Computed values

Co₄P₄SeS₃ in No. 146, (101̄0) in-plane biaxial strain of +1.2% by GLLB-SC => calculated smallest direct gap 1.704 eV
Zn₂AgMg in No. 65 by MACE-MPA-0 (machine-learned potential) => volume 17.0 Å³/atom
fluorite-type PtSn2 in Fm-3m by MS-B86bl => density of states within about 0.2 eV of the Fermi level 0.328 states/eV per atom, mean Fermi velocity 8.996 10⁵ m/s
rutile RuO₂, +2.25% shear deformation between [100] and [001] by PBEsol => phonon-limited resistivity at 300 K 39.3 μΩ cm; vs expt.: unstrained RuO2 (P42/mnm): resistivity 40 μΩ cm (298 K)
rhombohedral NbKO₃ by HSE06 => volume 13.0 Å³/atom; vs expt.: NbKO3 (P4mm): volume 12.98 Å³/atom (diffraction)
BSe in No. 166, (0001) in-plane biaxial strain of -2% by MACE-MPA-0+D3(BJ) (machine-learned potential) (remark: doubtful: it relaxed to a cell whose proportions differ from the given one's by over 8%) => volume 17.7 Å³/atom
Ta2RuRh in Fm-3m by r2SCAN => density 14.76 g/cm³, mean distance to the nearest neighbour 2.744 Å, lattice constant a 6.338 Å, mean distance from the Ta site to its 8 nearest neighbours 2.744 Å
orthorhombic PdSi, (100) in-plane biaxial strain of -3.6%, no out-of-plane cell relaxation by r2SCAN => mean distance to the nearest neighbour 2.408 Å, shortest distance from Si to its first shell of neighbours 2.408 Å, longest distance from Si to its first shell of neighbours 2.687 Å